Computed values

| crystal | space group | case | functional | result | expt. |
|---|---|---|---|---|---|
| TaN | Cmcm, No. 63 | - | OFR2 | V/N 10.7 Å3/atom | TaN (P6/mmm): volume = 11.28 Å³/atom (diffraction) |
| ordered Hg0.5Zn0.5S0.5Te0.5 | I212121, No. 24 | +0.75% strain applied along the [001] axis | DFT-PBEsol | softest optical mode frequency at q = 0 (negative if unstable) 34.12 cm⁻¹; mean phonon thermal conductivity κph at a temperature of 300 K 1.758 W m⁻¹ K⁻¹; average lattice thermal conductivity of the isotopically pure crystal at 300 K 1.773 W m⁻¹ K⁻¹ | - |
| NaH2N | P-421m | - | PBEsol+D3(BJ) | softest optical mode frequency at q = 0 (negative if unstable) 158.3 cm⁻¹ | - |
| Pb3P4 | P-43m, No. 215 | - | DFT-HSE06 | theoretical band-gap energy 0.46 eV | - |
| NbNi2Ga | Fm-3m, No. 225 | using the VNi2Ga cell parameters | DFT-PBEsol | softest optical mode frequency at q = 0 (negative if unstable) 171.7 cm⁻¹ | - |
| ordered Ga0.75Al0.25As0.25Sb0.75 | P3m1, No. 156 | -1% strain applied along the [11-20] axis | MVS | theoretical min. direct gap 0.407 eV | - |
| Ti4InC2Se | P-6m2, No. 187 | - | r2SCAN+SOC | E_f -1.04 eV/atom | - |
| Sn8CSi | I-4 | - | DFT-HSE06 | K0 57 GPa | - |
| Sc4Al3N7 | R3m, No. 160 | - | r2SCAN+rVV10 | V/N 10.0 Å3/atom | - |
| ZnHfO3 | R3c, No. 161 | - | vdW-DF-C09 | direction-averaged hole mass mh (harmonic mean) 2.437 m0 | - |
| NbSi2 | Cmcm, No. 63 | - | r2SCAN+SOC | V/N 15.0 Å3/atom | NbSi2 (P6222): volume = 14.60 Å³/atom (diffraction) |
| Hf2TiRh9 | P-3m1 | - | GAM | V/N 15.2 Å3/atom | - |
| Zr2SnS2Se4 | P3m1 | -2.4% uniaxial strain along [11-20] | r2SCAN+D3(BJ) | softest optical mode frequency at q = 0 (negative if unstable) 21.04 cm⁻¹ | - |
| Sr2AuAl | R3m, No. 160 | - | PET-OMat-S (machine-learned potential) | stiffness matrix element C44 6.42 GPa; νH 0.303; polycrystalline longitudinal elastic wave velocity vl 2.574 km/s; polycrystalline transverse sound velocity 1.368 km/s; Debye temperature (elastic) 138.2 K | - |
| RbMgSbCl6 | P312, No. 149 | - | DFT-PBEsol | softest optical mode frequency at q = 0 (negative if unstable) 31.25 cm⁻¹; average high-frequency dielectric constant 3.045; long-wavelength index of refraction (isotropic average) 1.745; birefringence (ne − no) -0.168 | - |
| NbS2IBr | P-1, No. 2 | - | vdW-DF3-opt2 | theoretical band-gap energy 1.27 eV | - |